Calculated properties

PBEsol run on TiTaNbIr (space group F-43m), -1.5% biaxial strain in the (001) plane, other dimensions held finished: electronic DOS in a window of about ±0.2 eV centered on the Fermi energy = 0.695 states/eV per atom, mean Fermi speed = 3.865 10⁵ m/s, energy difference ΔE with respect to the unstrained lattice = 11.91 meV atom⁻¹, average of the two in-plane principal stresses (tension taken as positive) = -8.467 GPa
r²SCAN run on Ta4TiN5 (space group P-6m2) finished: electronic DOS in a window of about ±0.2 eV centered on the Fermi energy = 0.284 states/eV per atom
PBEsol run on MnIn (space group P6/mmm), -2% uniaxial strain along [11-20] finished: electronic DOS in a window of about ±0.2 eV centered on the Fermi energy = 1.009 states/eV per atom, spin polarization near the Fermi level = -46.40 %, largest local spin magnetic moment μ_spin = 2.859 μ_B, energy difference ΔE with respect to the unstrained lattice = 1.569 meV atom⁻¹, axial stress under uniaxial loading (tensile positive) = -1.655 GPa
r²SCAN run on LaZnGa (space group Ima2), on the lattice of LaZnAl finished: electronic DOS in a window of about ±0.2 eV centered on the Fermi energy = 0.356 states/eV per atom, Drude ħω_p (rms average over x, y and z) = 2.156 eV, directionally averaged resistivity–mean free path product = 44.45 10⁻¹⁶ Ω m²
r²SCAN run on Sc3RhNi2 (space group P4/mmm) finished: electronic DOS in a window of about ±0.2 eV centered on the Fermi energy = 0.557 states/eV per atom, Drude ħω_p (rms average over x, y and z) = 5.453 eV, ħω_p,ab = 5.102 eV, Drude plasma frequency for light polarized along c = 6.095 eV, directionally averaged resistivity–mean free path product = 9.940 10⁻¹⁶ Ω m², bulk resistivity × MFP, basal plane = 10.84 10⁻¹⁶ Ω m²
r²SCAN run on Fe3Ga (space group Immm), -1% uniaxial strain along [010] finished: electronic DOS in a window of about ±0.2 eV centered on the Fermi energy = 0.489 states/eV per atom, mean Fermi speed = 4.608 10⁵ m/s, spin polarization near the Fermi level = -36.96 %, largest local spin magnetic moment μ_spin = 2.728 μ_B, energy difference ΔE with respect to the unstrained lattice = 0.717 meV atom⁻¹, axial stress under uniaxial loading (tensile positive) = -1.785 GPa [experiment: unstrained Fe3Ga (Fm-3m): ordered moment 1.7 μB (for Fe)]
AM05 run on TiAgB (space group Cmcm), -1.2% biaxial strain in the (100) plane finished: electronic DOS in a window of about ±0.2 eV centered on the Fermi energy = 0.393 states/eV per atom
PBEsol run on CaLa2CrO6 (space group R-3) finished: electronic DOS in a window of about ±0.2 eV centered on the Fermi energy = 0.574 states/eV per atom, spin polarization near the Fermi level = 100 %, largest local spin magnetic moment μ_spin = 1.693 μ_B
HSE06 run on HfIrCu2 (space group P4/mmm), on the lattice of HfIrRh2 finished: electronic DOS in a window of about ±0.2 eV centered on the Fermi energy = 0.579 states/eV per atom, mean Fermi speed = 4.226 10⁵ m/s
r2SCAN+D4 run on LaCuZnAl2 (space group I-4m2) finished: electronic DOS in a window of about ±0.2 eV centered on the Fermi energy = 0.398 states/eV per atom
r²SCAN run on Zr2CO (space group Pmma), on the lattice of Zr2CN finished: electronic DOS in a window of about ±0.2 eV centered on the Fermi energy = 0.246 states/eV per atom
HSE06 run on Zr5Pt3 (space group P-4m2) finished: electronic DOS in a window of about ±0.2 eV centered on the Fermi energy = 0.562 states/eV per atom, G_VRH = 61.35 GPa, polycrystalline Young's modulus (Hill) = 163.1 GPa, elastic stiffness coefficient c11 = 239.3 GPa, elastic stiffness coefficient c12 = 119.1 GPa, elastic stiffness coefficient c13 = 99.82 GPa
LDA+SOC run on MoPt2Au (space group P4/mmm), on the lattice of MoPt2Cu finished: electronic DOS in a window of about ±0.2 eV centered on the Fermi energy = 0.522 states/eV per atom
r2SCAN+rVV10 run on Y3Ge2 (space group R-3m) finished: electronic DOS in a window of about ±0.2 eV centered on the Fermi energy = 0.988 states/eV per atom
HSEsol+SOC run on BaYPt2 (space group P4/mmm) finished: electronic DOS in a window of about ±0.2 eV centered on the Fermi energy = 0.361 states/eV per atom, mean Fermi speed = 6.435 10⁵ m/s
PBEsol run on SrPt3Al2 (space group P6/mmm), on the lattice of LaPt3Al2 finished: electronic DOS in a window of about ±0.2 eV centered on the Fermi energy = 0.279 states/eV per atom, Drude ħω_p (rms average over x, y and z) = 5.467 eV, ħω_p,ab = 3.235 eV, Drude plasma frequency for light polarized along c = 8.291 eV, directionally averaged resistivity–mean free path product = 15.33 10⁻¹⁶ Ω m², bulk resistivity × MFP, basal plane = 33.39 10⁻¹⁶ Ω m²